## B2 YCu
PET-OMat-S (machine-learned potential) results
cell volume per atom: 20.9 Å3/atom

## η2-AlCu, initial space group P-1
MACE-MPA-0 (machine-learned potential) results
cell volume per atom: 14.0 Å3/atom
lab value: volume = 14.03 Å³/atom (diffraction)